Formula; Space group; Theory; Remark; Heat of formation [eV/atom]; measured
Al3BNP3; Cm; PET-OMAD-S+D3(BJ) (machine-learned potential); -; -0.42; -
ZrTaCSn; P-3m1; r²SCAN+D3(BJ); -; -0.68; -
TaNbInC; P-6m2; PET-OMat-S (machine-learned potential); -; -0.44; -
TiSn4Se10; C2/m; rVV10; -; -0.43; -
Y5PdTe4; I4/m; r²SCAN+SOC; -; -1.42; -
PtPb2; I4/mcm; SevenNet-l3i5 (machine-learned potential); -; -0.16; -
KTlS; P2_1/m; SevenNet-0 (machine-learned potential); -; -0.76; -
Mn6Fe3CoGe6; P312; MACE-MPA-0 (machine-learned potential); -; -0.12; -
NiSe6F2; C2/m; rev-vdW-DF2; -; -0.49; -
Y3AgZn2; P4/mmm; r²SCAN+SOC; -; -0.39; -
Ti6V6CrCu2; Fmmm; hybrid DFT (HSE06); -; 0.08; -
TlSe-type In0.5Ga0.5Te; -; DFT (r2SCAN); -; -0.36; -
Ca2RuSi2; C2/m; r²SCAN+rVV10; -; -0.62; -
NbPd3Zn2; P4/mmm; r²SCAN+rVV10; -; -0.52; -
CaMgAgGaSe4; I-4; PET-OMat-S (machine-learned potential); -; -0.97; -
Mo2AsP2; Cm; PET-OMat-S (machine-learned potential); -; -0.42; -
Cu5Al4; I4/mmm; hybrid DFT (HSE06); doubtful: it includes the strain energy of another functional's geometry; -0.15; -
CaZrO3; Cmcm; hybrid DFT (HSE06); -; -3.36; CaZrO3 (Pnma): formation enthalpy = -1776 kJ/mol (powder, 298.15 K, hydrofluoric acid solution calorimetry)
Ta8In2SnPbC4; Imm2; DFT (r2SCAN); -; -0.39; -
layered LiMoO2; R-3m; SOGGA; doubtful: it includes the strain energy of another functional's geometry; -1.93; -
Zr2VGe6; C222; SG4; -; -0.55; -
In6TeSe2S12; I4/m; DFT (r2SCAN); -; -0.47; -
Ti4Ta3NbTe4; I4mm; r²SCAN+D3(BJ); -; -0.51; -
RhCo3Ni2; P3m1; DFT (r2SCAN); -; 0.04; -
Zr3PdNiCuAl3; P-6; hybrid DFT (HSE06); -; -0.68; -
InGa2BNP3; P1; PBEsol+D3(BJ); doubtful: it includes the strain energy of another functional's geometry; -0.19; -
RbNaTeBr6; P312; rMS-RPBEl; doubtful: it includes the strain energy of another functional's geometry; -0.97; -
Ba2TeH2; I4/mmm; DFT (LDA); doubtful: it includes the strain energy of another functional's geometry; -1.09; -
Hf3Zr3CoAl2; P-62m; rSCAN; doubtful: it includes the strain energy of another functional's geometry; -0.33; -
CoAl2TeO8; Cmmm; DFT (r2SCAN); -; -2.01; -
TiFeCoSn; F-43m; r²SCAN+rVV10; doubtful; -0.24; -
Zn2SSe; Pmc21; DFT (PBEsol); -; -0.73; -